Computed values

CaScTeSe in R3m, No. 160
functional: TPSS
DOS within ~0.2 eV of EF: 0.528 states/eV per atom
average Fermi velocity: 4.193 10⁵ m/s

niobium iron cobalt silicide (NbFeCoSi) in F-43m, No. 216
functional: PBEsol+SOC
DOS within ~0.2 eV of EF: 0.322 states/eV per atom
maximum local spin moment: 1.094 Bohr magnetons
maximum absolute local orbital moment: 0.039 Bohr magnetons

La-Rh-Sn compound LaRhSn3 in I4mm, No. 107
functional: r2SCAN
DOS within ~0.2 eV of EF: 0.341 states/eV per atom

B2 IrAl, -2.25% [001] uniaxial strain, lateral dimensions fixed
functional: revTPSS
DOS within ~0.2 eV of EF: 0.302 states/eV per atom
average Fermi velocity: 3.362 10⁵ m/s
elastic strain energy: 9.549 meV atom⁻¹
σ_uniaxial (tensile > 0): -10.13 GPa

Li-La-Co-Al compound LiLaCoAl2 in P4/mmm, No. 123
functional: r2SCAN
DOS within ~0.2 eV of EF: 0.511 states/eV per atom

V-Au compound VAu in P4/nmm, No. 129, under 16 GPa
functional: LDA
DOS within ~0.2 eV of EF: 1.217 states/eV per atom
average Fermi velocity: 2.379 10⁵ m/s
maximum local spin moment: 0.000 Bohr magnetons

TaRh2 in Cmmm
functional: HSEsol+SOC
DOS within ~0.2 eV of EF: 0.305 states/eV per atom

ruthenium selenide (RuSe2) in P42/mnm, No. 136
functional: HSE06
DOS within ~0.2 eV of EF: 0.347 states/eV per atom

zirconium gallium nitride (Zr2GaN) in R-3m, No. 166, at the lattice parameters of Ti2GaN
functional: r2SCAN
DOS within ~0.2 eV of EF: 0.266 states/eV per atom
average Fermi velocity: 6.144 10⁵ m/s
intraband plasma frequency ωp (isotropic average): 4.852 eV
free-carrier plasma energy in the ab plane: 4.964 eV
unscreened plasma frequency along c: 4.620 eV
orientation-averaged ρλ product: 14.17 10⁻¹⁶ Ω m²

HfAu2 in I4/mmm
functional: BLYP
DOS within ~0.2 eV of EF: 0.605 states/eV per atom
average Fermi velocity: 3.249 10⁵ m/s

Pb5Si2C in Cmm2, No. 35
functional: rSCAN
DOS within ~0.2 eV of EF: 0.432 states/eV per atom

Ta2Ru3 in I4/mmm
functional: r2SCAN+SOC
DOS within ~0.2 eV of EF: 0.629 states/eV per atom

Hf2TaSe2Te4 in P3m1, No. 156
functional: v2-sregTM
DOS within ~0.2 eV of EF: 0.394 states/eV per atom

NbWSSe3 in P3m1, No. 156, under 2 GPa
functional: optB88-vdW
DOS within ~0.2 eV of EF: 0.477 states/eV per atom

bcc Ta
functional: LDA
DOS within ~0.2 eV of EF: 1.297 states/eV per atom
average Fermi velocity: 6.275 10⁵ m/s
intraband plasma frequency ωp (isotropic average): 9.459 eV
orientation-averaged ρλ product: 3.971 10⁻¹⁶ Ω m²
measured: plasma energy = 6.2 eV

Zr-Cd compound Zr5Cd in Cmmm, No. 65
functional: PBEsol
remark: doubtful: the average over energy may be far from the value at the Fermi level itself, and can even change the other way
DOS within ~0.2 eV of EF: 1.119 states/eV per atom

Ta-In compound Ta3In in Cmmm, No. 65
functional: PBEsol
DOS within ~0.2 eV of EF: 0.890 states/eV per atom
average Fermi velocity: 4.049 10⁵ m/s
intraband plasma frequency ωp (isotropic average): 5.378 eV
orientation-averaged ρλ product: 8.924 10⁻¹⁶ Ω m²

strontium iron oxide (Sr3Fe2O5) in Immm, No. 71
functional: r2SCAN
DOS within ~0.2 eV of EF: 0.213 states/eV per atom
spin polarization near the Fermi level: -53.29 %
maximum local spin moment: 3.336 Bohr magnetons
measured: ordered moment = 2.76 μB (for Fe, 1.4 K, neutron powder diffraction)

ordered Zr2BTe0.5Se0.5 in P-6m2, No. 187
functional: HSE06
DOS within ~0.2 eV of EF: 0.391 states/eV per atom

Ca-Pt-Ga compound Ca2Pt2Ga in Immm, No. 71, at the lattice parameters of Ca2Pt2Sn
functional: AM05
DOS within ~0.2 eV of EF: 0.455 states/eV per atom

tantalum tungsten vanadium phosphide (TaW2VP4) in P-6m2, No. 187
functional: r2SCAN+SOC
DOS within ~0.2 eV of EF: 0.455 states/eV per atom

Ru-Ni compound Ru5Ni in P-6m2, No. 187, at the lattice parameters of Ru5Pt
functional: HSE06
DOS within ~0.2 eV of EF: 0.742 states/eV per atom

L12 TaCo3 in Pm-3m
functional: SCAN
DOS within ~0.2 eV of EF: 0.635 states/eV per atom
average Fermi velocity: 3.131 10⁵ m/s

Ta-W-Ru compound Ta2WRu2 in I4mm, No. 107
functional: mBEEF
DOS within ~0.2 eV of EF: 1.314 states/eV per atom

ZrAuZn2 in Fm-3m
functional: WC
DOS within ~0.2 eV of EF: 0.503 states/eV per atom
average Fermi velocity: 4.440 10⁵ m/s

manganese silicide (Mn3Si) in Fm-3m, No. 225
functional: r2SCAN+rVV10
DOS within ~0.2 eV of EF: 0.451 states/eV per atom
average Fermi velocity: 2.872 10⁵ m/s
spin polarization near the Fermi level: -86.14 %

tantalum tungsten nitride (Ta2WN3) in Cm, No. 8
functional: LDA
DOS within ~0.2 eV of EF: 0.333 states/eV per atom

Au-Pd-Sn compound AuPd2Sn in P3m1, No. 156
functional: WC
DOS within ~0.2 eV of EF: 0.486 states/eV per atom
average Fermi velocity: 5.281 10⁵ m/s

niobium hafnium carbide (Nb2HfC3) in Immm, No. 71
functional: PBEsol
DOS within ~0.2 eV of EF: 0.307 states/eV per atom
GH: 213.3 GPa
modulus of elasticity (Hill average): 516.4 GPa
intraband plasma frequency ωp (isotropic average): 6.089 eV
orientation-averaged ρλ product: 9.848 10⁻¹⁶ Ω m²
Poisson's ratio from the Hill-averaged bulk and shear moduli: 0.210

Zr4CN in Cmmm, No. 65
functional: r2SCAN
DOS within ~0.2 eV of EF: 0.571 states/eV per atom

Cu-Ta-Al compound CuTaAl6 in P4/mmm, No. 123
functional: MS2
DOS within ~0.2 eV of EF: 0.517 states/eV per atom

tantalum selenide (Ta2Se) in P4/nmm, No. 129, uniaxial strain ∥ [110]: -2.4%
functional: r2SCAN+rVV10
DOS within ~0.2 eV of EF: 0.612 states/eV per atom